Benchmark for CrP (Pnma)

### Density
| source | value | notes |
|---|---|---|
| r²SCAN | 4.95 g/cm³ | calculated |
| r2SCAN+rVV10 | 5.02 g/cm³ | calculated |
| measured | 5.484 g/cm³ | X-ray |
| measured | 5.46 g/cm³ | MnP type, powder, direct density measurement |
| measured | 5.49 g/cm³ | theoretical density |
| measured | 5.5 g/cm³ | single crystal, 300 K, electrolytic crystals, specific gravity |

### Volume
| source | value | notes |
|---|---|---|
| r2SCAN+rVV10 | 13.72 Å³/atom | calculated |
| r²SCAN | 13.92 Å³/atom | calculated |
| measured | 12.47 Å³/atom | diffraction |

### Formation energy
| source | value | notes |
|---|---|---|
| r2SCAN+rVV10 | -0.585 eV/atom | calculated |
| r²SCAN | -0.571 eV/atom | calculated |
| measured | -106.7 kJ/mol, or -0.5529 eV/atom | formation enthalpy, 298 K |
| measured | -124.2 kJ/mol, or -0.6434 eV/atom | formation enthalpy, 298.15 K, chemical vapour transport equilibria |
| measured | -124 kJ/mol, or -0.643 eV per atom | formation enthalpy, give or take 0.044, at 298 K, by chemical transport |